At the GGA-PBEsol level, BaLa2N2 (I4/mmm, #139) shows a computed band gap of 0.00 eV. According to HSE, Cd4Mg4Se7Te (Pmm2) has a computed band gap of 2.17 eV. According to r²SCAN, Al5B2P2As5 (R3m, #160) (+3% biaxial strain parallel to (0001)) has a volume of 20.5 Å3/atom. According to LDA, C15 NbCr2 (Fd-3m, #227) (under 4.5 GPa pressure) has a computed band gap of 0.00 eV. At the optB88-vdW level, CS14 (R-3m, #166) (under 1 GPa pressure) shows a m_h* (harmonic average over directions) of 3.425 m₀. According to SevenNet-0 (machine-learned potential), hexagonal Mn3Sn has a volume of 14.3 Å3/atom. Experimentally, it has a volume of 15.77 Å³/atom (diffraction). According to GGA-PBEsol, SbTeSe3 (P21/m, #11) (under 6 GPa pressure) has a volume of 23.8 Å3/atom. According to WC, LuSnO (P4/nmm, #129) has a density of electronic states g(E) within roughly 0.2 eV on either side of the Fermi level of 0.195 states/eV per atom. At the LDA level, Cd4SSe2Te (Pmm2) (at 2 GPa) shows a computed direct gap E_g,dir of 0.281 eV. At the SevenNet-0 (machine-learned potential) level, Zr5Mo (Cmmm, #65) (under 16 GPa pressure) (remark: doubtful: it relaxed to a cell whose proportions differ from the given one's by over 8%) shows a volume of 18.8 Å3/atom. At the AM05 level, Sr2FeMoSe6 (Fm-3m, #225) shows a density of electronic states g(E) within roughly 0.2 eV on either side of the Fermi level of 0.888 states/eV per atom, a spin polarization ratio near the Fermi energy of -3.51 % and a maximum local spin moment of 3.100 μ_B. At the GGA-PBEsol level, AgAu4InSn2 (Pmm2, #25) shows a unit-cell parameter a of 5.166 Å, a lattice parameter c of 4.835 Å, a density of 13.18 g/cm³ and a ⟨d_NN⟩ of 2.849 Å. According to optB88-vdW, Ce2N2Cl5 (Cmmm, #65) (under 3 GPa pressure) (remark: doubtful: the run may have ended in a false, metastable or unconverged electronic or spin state) has a density of electronic states g(E) within roughly 0.2 eV on either side of the Fermi level of 1.746 states/eV per atom. According to PET-OMat-S (machine-learned potential), ScMn2 (Fd-3m) has a ΔH_f of -0.16 eV/atom. At the r2SCAN+rVV10 level, TaVSSe3 (P3m1, #156) (cell parameters taken from TaSnSSe3) shows a density of electronic states g(E) within roughly 0.2 eV on either side of the Fermi level of 0.671 states/eV per atom, a spin polarization ratio near the Fermi energy of 43.04 % and a maximum local spin moment of 1.493 μ_B. At the MACE-MPA-0 (machine-learned potential) level, Mg3Zn2Se2Te3 (Imm2) shows a volume of 29.8 Å3/atom. At the mBJ level, ordered Si0.5Ge0.5C (P3m1, #156) (under 2 GPa pressure) shows a computed band gap of 2.67 eV. According to MACE-MPA-0 (machine-learned potential), ZrS (P4/nmm) (-1% uniaxial strain along [100]) has a volume of 18.1 Å3/atom. When unstrained ZrS (P4/nmm) is measured, the volume is 19.88 Å³/atom (diffraction). At the r²SCAN level, Sr2HfSnO6 (C2/m, #12) shows a ΔH_f of -3.14 eV/atom. At the HSE level, Ca3As2 (P63/mmc, #194) shows a volume of 33.1 Å3/atom. At the SevenNet-0 (machine-learned potential) level, Co2NiCu2 (R-3m, #166) shows a lowest zone-centre optic mode frequency (negative when imaginary) of 48.82 cm⁻¹. According to BEEF-vdW, Hf7AlC2N2 (Pmm2, #25) (under 8 GPa pressure) has a density of electronic states g(E) within roughly 0.4 eV on either side of the Fermi level of 0.482 states/eV per atom. According to GGA-PBEsol, Li2SiO3 (Cmc21) (+2.4% uniaxial strain along [010]) has a lowest zone-centre optic mode frequency (negative when imaginary) of 202.0 cm⁻¹, an average high-frequency dielectric constant of 2.714 and a direction-averaged n(0) of 1.647. When unstrained Li2SiO3 (Cmc21) is measured, the refractive index is 1.584 (at 589 nm, least principal value). At the MGGAC level, BaCa2MgSi2O8 (P-3m1, #164) shows a computed direct gap E_g,dir of 6.167 eV. At the AM05 level, A15 Zr3Sn (Pm-3n, #223) shows a density of electronic states g(E) within roughly 0.2 eV on either side of the Fermi level of 1.379 states/eV per atom. According to GGA-PBEsol, delta-Pd2Al3 ([1-100] axis strained uniaxially by +2%) has a density of electronic states g(E) within roughly 0.2 eV on either side of the Fermi level of 0.235 states/eV per atom, a strain energy of 3.221 meV/atom and a longitudinal stress in uniaxial tension (+) or compression (−) of 3.271 GPa. At the DD-RSH-CAM level, K2PdH6 (Fm-3m, #225) shows a computed direct gap E_g,dir of 6.308 eV. At the HSEsol level, Ag5Pt4Ni (Pmmm, #47) shows a density of electronic states g(E) within roughly 0.2 eV on either side of the Fermi level of 0.296 states/eV per atom, a spin polarization ratio near the Fermi energy of -1.82 % and a maximum local spin moment of 0.963 μ_B. According to GGA-PBEsol, KTmS2 (R-3m, #166) has a unit-cell parameter a of 3.975 Å, a lattice parameter c of 21.59 Å, a density of 4.590 g/cm³ and a ⟨d_NN⟩ of 2.819 Å. In the lab, it shows a = 3.997, c = 21.84 Å (α-NaFeO2 type, X-ray diffraction). At the r2SCAN+D3(BJ) level, C2ZnN2 (I-42d, #122) (under 12 GPa pressure) shows a computed band gap of 4.42 eV. According to r²SCAN, Pb3Sn2BeTe6 (C2/m, #12) has a m_h* (harmonic average over directions) of 0.223 m₀. According to GGA-PBEsol, inverse Heusler Mn2CuSi (remark: doubtful) has a volume of 11.4 Å3/atom.